Calculations on B1 In4 P4 Sb1 [R3m] (at 3 GPa) with MACE-MPA-0 (machine-learned potential) yield a volume of 24.3 Å³ per atom. Calculations on Ga1 In3 N4 [Pm] with DFT-r2SCAN yield a volume of 14.5 Å³ per atom. Calculations on Mo1 P4 [C2/c] with optB88-vdW yield a volume of 16.8 Å³ per atom. Calculations on C1 Ge1 Sn6 [P3m1] with PET-OMAD-S (machine-learned potential) yield a volume of 28.0 Å³ per atom. Calculations on Ca2 Ga1 O6 Sb1 [I4/m] with DFT-PBEsol yield a volume of 11.5 Å³ per atom. With DFT-PBEsol, we obtain for B2 F10 Li1 Na3 [C2/m] a volume of 12.8 Å³ per atom. Calculations on V3Ge2Sn [P3m1] with DFT-r2SCAN (remark: doubtful) yield a volume of 19.8 Å³ per atom. Calculations on Cd1 O6 V2 [C2/m] with DFT-PBEsol (remark: doubtful) yield a volume of 13.9 Å³ per atom. When it is measured, the volume is 12.01 Å³/atom (diffraction). Calculations on Ba1 P1 Rb1 [P63/mmc] with DFT-HSE06 yield a volume of 32.8 Å³ per atom. With DFT-PBEsol, we obtain for Ag2PbGeCl6 [R3] a volume of 25.7 Å³ per atom. Calculations on Nb1 O4 Sb1 [Cmc21] with DFT-HSE06 yield a volume of 14.0 Å³ per atom. Experiment gives Nb1 O4 Sb1 (Pna21) a volume of 13.47 Å³/atom (diffraction). With BEEF-vdW, we obtain for Ag2 Te4 W1 [I-42m] a volume of 34.4 Å³ per atom.